Computed values

C7H10O5 (P1) was studied in r2SCAN+D3(BJ), where its calculated Eg (direct) equals 5.362 eV.

BaTi2O5 (barium dititanate) (Pnma) (-0.75% biaxial strain parallel to (100)) was studied in GW (G0W0@r2SCAN), where its calculated Eg (direct) equals 5.055 eV.

Ge2H6Zn (P21/c) was studied in DFT-HSE06, where its calculated Eg (direct) equals 3.637 eV.

Within DFT-HSE06, N-niobium pentoxide (-1% biaxial strain parallel to (001)) is found to have a calculated Eg (direct) of 3.666 eV, an E(ε) − E(0) of 3.766 meV atom⁻¹ and a ⟨σ∥⟩ (tension positive) of -4.344 GPa. As measured, unstrained Nb2O5 (orthorhombic T-phase, Pbam) has a band gap of 3.42 eV (powder, UV-vis spectroscopy).

Sr2HfS4 (Pbam) was studied in DFT-PBEsol, where its calculated Eg (direct) equals 1.308 eV.

Mg2SiO4 (P-3m1) was studied in MS2, where its calculated Eg (direct) equals 5.249 eV. Experimentally, Mg2SiO4 (forsterite, Pnma) has a band gap of 8.8 eV (298 K, approximate value).

Within DFT-HSE06, ordered Hf0.75Ti0.25O2 (R-3m) (at a pressure of 16 GPa) is found to have a calculated Eg (direct) of 3.851 eV.

Nb2Os3Sn2 (R3m) (uniaxially strained by -2% along [0001]) was studied in DFT-r2SCAN, where its calculated Eg (direct) equals 0.961 eV.

Sc2PAlO6 (R3) was studied in DFT-HSE06, where its calculated Eg (direct) equals 4.348 eV.

Within DD-r2SCANH, orthorhombic calcium zirconate (at a pressure of 8 GPa) is found to have a calculated Eg (direct) of 6.592 eV.

Within DFT-r2SCAN, Bi2AlS4I (C2/m) (-1% biaxial strain parallel to (001)) is found to have a calculated Eg (direct) of 1.681 eV.

Bi2Te3 (P-3m1) was studied in PBE0, where its calculated Eg (direct) equals 1.682 eV. Measurements on Bi2Te3 (R-3m) find a smallest direct gap of 0.18 eV.

Pb3S2Te (P63mc) was studied in DFT (LDA), where its calculated Eg (direct) equals 1.536 eV.

Within DFT-PBEsol, CsNaTlPO4 (I-4) is found to have a calculated Eg (direct) of 3.565 eV.

ordered Ga0.25Al0.75N (P-43m) was studied in GW (G0W0@PBE), where its calculated Eg (direct) equals 4.759 eV. In the lab, Ga0.25Al0.75N (alloy, wurtzite, P63mc) shows a band gap of 5.25 eV (film, 300 K, deep-UV photoluminescence).

AgGaTe2 (silver gallium telluride) (P-4m2) was studied in r2SCAN0, where its calculated Eg (direct) equals 1.429 eV. As measured, AgGaTe2 (I-42d) has a band gap of 1.36 eV.